First-principles data

| Formula | Space group | System | Method | Remark | Result | experiment |
|---|---|---|---|---|---|---|
| tetragonal B<sub>2</sub>Al<sub>3</sub>N<sub>4</sub>P | I-4m2 | - | HSE | - | computed minimum direct band gap 2.151 eV | - |
| trigonal K<sub>6</sub>OSe<sub>2</sub> | P-3m1 | - | DSH | - | computed minimum direct band gap 3.856 eV; 50th-percentile optical transition energy 8.039 eV | - |
| monoclinic Zr<sub>2</sub>ZnMgP<sub>4</sub>O<sub>16</sub> | C2/m | - | r²SCAN | - | computed minimum direct band gap 4.101 eV | - |
| tetragonal Ag<sub>4</sub>SeF<sub>2</sub> | I4/mmm | - | M06-SX | - | computed minimum direct band gap 3.347 eV | - |
| cubic perovskite sodium metatantalate | - | - | WC | - | computed minimum direct band gap 3.021 eV | NaTaO3 (orthorhombic, Pnma): band gap = 4.1 eV (direct) |
| trigonal AcLi<sub>2</sub>NaP<sub>2</sub> | P-3m1 | uniaxial [0001] strain of +1.6% | HSE12 | - | computed minimum direct band gap 2.066 eV; 50th-percentile optical transition energy 5.001 eV | - |
| Cd2Be4Se3Te3 | P3m1 | +1.6% biaxial strain in the (0001) plane | GGA-PBEsol | - | computed minimum direct band gap 0.636 eV | - |
| rhombohedral Cd<sub>6</sub>S<sub>5</sub>Se | R3m | under an applied pressure of 2 GPa | mBJ | - | computed minimum direct band gap 2.220 eV | - |
| monoclinic Hf<sub>3</sub>Si<sub>3</sub>N<sub>8</sub> | C2 | -0.5% equibiaxial strain in (001) | HSE06@PBE | - | computed minimum direct band gap 3.027 eV | - |
| In3AlSbP2As | Ima2 | +2% biaxial strain in the (001) plane, other dimensions held | HSE | - | computed minimum direct band gap 0.618 eV; E<sub>strained</sub> − E<sub>unstrained</sub> 9.056 meV/atom; ⟨σ<sub>∥</sub>⟩ (tension positive) 2.605 GPa | - |
| rhombohedral carbonyl sulphide | R3m | under an applied pressure of 3 GPa | rVV10 | - | computed minimum direct band gap 4.179 eV | - |
| tetragonal distrontium stannate | P4<sub>2</sub>/ncm | +1.2% equibiaxial strain in (001) | HSE | - | computed minimum direct band gap 4.422 eV | unstrained Sr2SnO4 (Cmce): optical gap = 4.6 eV (roughly, at an unstated temperature, by optical absorption) |
| monoclinic C<sub>5</sub>H<sub>8</sub>Te<sub>3</sub> | C2/c | - | GW (G0W0@r2SCAN) | - | computed minimum direct band gap 2.257 eV | - |
| orthorhombic C<sub>8</sub>O<sub>4</sub>Se<sub>2</sub> | Pca2<sub>1</sub> | cell parameters taken from C<sub>8</sub>O<sub>4</sub>S<sub>2</sub> | mBJ | - | computed minimum direct band gap 2.070 eV | - |
| rhombohedral SiCl<sub>3</sub> | R-3 | (0001)-plane biaxial strain: -2.4%, cell clamped out of plane | HSE12 | - | computed minimum direct band gap 6.953 eV | - |
| RuIn3 | P42/mnm | +1.5% biaxial strain in the (110) plane | B3PW91 | - | computed minimum direct band gap 1.396 eV | - |
| Cd2Zn3STe4 | R3m | - | GGA-PBEsol | doubtful: the gap is so narrow that the bands may be crossed or inverted | computed minimum direct band gap 0.136 eV | - |
| SeOCl2 | P21/m | at 2 GPa | r2SCAN+D3(BJ) | - | computed minimum direct band gap 3.299 eV | - |
| monoclinic tantalum(IV) chloride | C2/m | - | HSE | - | computed minimum direct band gap 2.161 eV | - |
| vacancy-ordered double perovskite Rb<sub>2</sub>SeBr<sub>6</sub> | - | under an applied pressure of 2 GPa | HSE | - | computed minimum direct band gap 2.716 eV; m<sub>h</sub>* (harmonic average over directions) 1.360 m0 | - |
| CuTePSe | R3m | - | HSEsol | - | computed minimum direct band gap 0.294 eV | - |
| monoclinic WHfO<sub>5</sub> | C2/m | uniaxial [001] strain of -0.5% | HSE06@PBE | - | computed minimum direct band gap 3.966 eV | - |
| trigonal AlGaPAs | P3m1 | -1.5% equibiaxial strain in (0001) | MS2 | - | computed minimum direct band gap 1.659 eV | - |
| cubic GaLiK<sub>2</sub>F<sub>6</sub> | Fm-3m | - | DD-r2SCANH | - | computed minimum direct band gap 12.66 eV | - |